Simulation summary

crystal	symmetry	case	observed	theory	remark	result
Ba3BiO	Pm-3m	(100) surface	-	r2SCAN	-	surface energy 0.33 J/m2
(110) Ca4RhIn surface	C2/c	-	-	r2SCAN	-	work function 3.29 eV
zinc-blende AlAs	F-43m	-	electronic permittivity 8.16 (sphalerite, extrapolated to high frequency)	r2SCAN	-	electronic permittivity 8.20; lowest optical vibration at Γ 358 cm⁻¹; highest vibration at Γ, with the longitudinal shift 399 cm⁻¹
Mg2VO3	P-3m1	-	-	r²SCAN+U	-	volume 9.5 Å³/atom
NbW3Mo2	Imma	-	-	r2SCAN	-	density 14.37 g/cm³; energy above competing phases 9 meV/atom; cohesive energy 7.00 eV/atom; states at Fermi level 0.40 per eV per atom
BeZnGe2As4	I-42m	-	-	r²SCAN+rVV10	-	volume 20.8 Å³/atom
CdSc2Se4	Fd-3m	-	-	DD-r²SCANH with spin-orbit coupling	-	computed band gap 1.48 eV
NaCl-type terbium monosulfide	-	-	-	r2SCAN	-	resistivity at 300 K of a square wire 8 nm wide in r2SCAN, with any correction for spin-orbit coupling 30.8 μΩ cm; Drude lifetime of the electrons at 300 K 4.49 fs; phonon-limited resistivity at 77 K by Ziman's formula in r2SCAN, with any correction for spin-orbit coupling 4.32 μΩ cm; plasma energy in r2SCAN 7.06 eV; rise of the phonon-limited resistivity with temperature at 300 K in r2SCAN, with any correction for spin-orbit coupling 0.351 % per K; ratio of the highest to the lowest resistivity by direction in r2SCAN, with any correction for spin-orbit coupling 1.00
perovskite potassium magnesium hydride	-	-	volume 13.04 Å³/atom (diffraction)	r²SCAN+rVV10	-	volume 12.6 Å³/atom
Y3SiO	Pnma	-	-	r2SCAN	the magnetic order is undecided	net magnetic moment 0.20 μB/atom
Cs2SiAs2	Ibam	-	-	Boltzmann equation in r²SCAN	-	share of the lattice thermal conductivity that is tunnelling between modes at 300 K by the Boltzmann equation in r2SCAN 6.19 %; ratio of the best direction's lattice thermal conductivity to the worst's at 300 K by the Boltzmann equation in r2SCAN 5.49; lattice thermal conductivity in its worst direction at 300 K by the Boltzmann equation in r2SCAN 0.39 W/(m K); mean width of the phonons, as a share of their frequency, at 300 K by the Boltzmann equation in r2SCAN 3.02 %; mean lattice thermal conductivity at 300 K by the Boltzmann equation in r2SCAN 1.03 W/(m K); mean lattice thermal conductivity in r2SCAN at 300 K in grains of 50 nm 0.8 W/(m K)
Zr4CN3	R-3m	-	-	r2SCAN	-	width of the hyperbolic range of photon energy 0.00 eV; chroma C* 57; lightness L* 85; redness a* 6; yellowness b* 57; least plasma energy over polarisations 6.04 eV
VWMnCo9	R3m	-	-	r2SCAN	-	largest atomic moment 3.47 μB; magnetisation 1.11 T; size of the spin polarisation at Fermi level 53 %
La2Si3	Imm2	-	-	r²SCAN+rVV10	-	formation energy -0.71 eV/atom
Nb2O2(Se2O5)(SeO3)2	Pc	-	-	r2SCAN	-	electronic permittivity by r2SCAN 4.37
ReAl	P4/nmm	-	-	r2SCAN	-	formation energy -0.36 eV/atom
Y4Ir3Ge	Amm2	-	-	r²SCAN with spin-orbit coupling	-	mean spin splitting at the Fermi level in r2SCAN 76 meV
SmAg2Ge2	I4/mmm	-	-	r2SCAN	-	plasma energy in r2SCAN 4.33 eV; resistivity at 300 K of a square wire 8 nm wide in r2SCAN 37.3 μΩ cm; phonon-limited resistivity at 77 K by Ziman's formula in r2SCAN 3.18 μΩ cm; Drude lifetime of the electrons at 300 K in r2SCAN 15.9 fs; rise of the phonon-limited resistivity with temperature at 300 K in r2SCAN 0.349 % per K; ratio of the highest to the lowest resistivity by direction 1.33
(010) Sc2Si3 surface	Fdd2	-	-	r2SCAN	-	work function 3.62 eV
Mg30FeVO32	P4/mmm	-	-	Boltzmann equation in r²SCAN+U	-	mean width of the phonons, as a share of their frequency, at 300 K by the Boltzmann equation in r2SCAN+U 0.81 %
AcAlO3	Pm-3m	-	-	G0W0 from r²SCAN, with spin-orbit coupling where it matters, averaged at 300 K, over all directions	-	mean hole mass by G0W0 1.52 mₑ
HfS2Cl2	C2/m	-	-	r²SCAN+D4	-	volume 23.4 Å³/atom
TiCrC2	P63/mmc	-	-	r2SCAN	-	highest vibration at Γ, without the longitudinal shift 693 cm⁻¹; lowest optical vibration 159 cm⁻¹; root-mean-square frequency of the vibrations 476 cm⁻¹
Li2SnTeO6	Pnn2	-	volume 10.89 Å³/atom (diffraction)	HSE06	-	volume 10.9 Å³/atom